DFT results

Within r²SCAN+U, Mg11Mn7Fe2GaRhTiGe7O40 (R3m, rhombohedral) is found to have a bulk modulus of 176 GPa.

Within DFT (r2SCAN), LiVMo2N4 (Pnnm) is found to have a bulk modulus of 263 GPa.

intermetallic V4PtGa3 (P-4m2, tetragonal) was studied in DFT-PBEsol, where its bulk modulus equals 172 GPa.

CaFe2As2 (I4/mmm) was studied in DFT (r2SCAN), where its bulk modulus equals 62 GPa.

Within r²SCAN+rVV10, wurtzite-derived Mg2SbN3 (Cmc21, orthorhombic) is found to have a bulk modulus of 127 GPa.

CaZn2F6 (calcium zinc fluoride) (P-31m, trigonal) was studied in DFT (r2SCAN), where its bulk modulus equals 84 GPa.

Fe11O16 (iron oxide) (R-3m, rhombohedral) was studied in r²SCAN+U, where its bulk modulus equals 145 GPa.

Within DFT (r2SCAN), Th2TcAuSnTe (R3m, rhombohedral) is found to have a bulk modulus of 103 GPa.

Sc3ZrCo3Pd4Sn4 (R3m, rhombohedral) was studied in DFT (r2SCAN), where its bulk modulus equals 126 GPa.

Th2BeSi3 (thorium beryllium silicide) (Fmmm, orthorhombic) was studied in DFT (r2SCAN), where its bulk modulus equals 118 GPa.

α-FeSi2 was studied in DFT (r2SCAN), where its bulk modulus equals 197 GPa. Measurements on it find a bulk modulus of 182 GPa (α).

Within DFT (r2SCAN), FeB (Cmcm) is found to have a bulk modulus of 256 GPa. Measurements on FeB (Pnma) find a bulk modulus of 248 GPa (powder, X-ray diffraction in a diamond anvil cell to 24 GPa).

Within DFT (r2SCAN), Nb3TcO10 (niobium technetium oxide) (I4/mmm, tetragonal) is found to have a bulk modulus of 175 GPa.

CrV2O2F4 (Pmn21) was studied in r²SCAN+U, where its bulk modulus equals 147 GPa.

Within DFT (r2SCAN), CrB2 (P63/mmc) is found to have a bulk modulus of 287 GPa. As measured, CrB2 (P6/mmm) has a bulk modulus of 240.2 GPa (single crystal, 300 K, rectangular parallelepiped resonance).

Within DFT (r2SCAN), intermetallic Ti4VGa (P21/m, monoclinic) is found to have a bulk modulus of 117 GPa.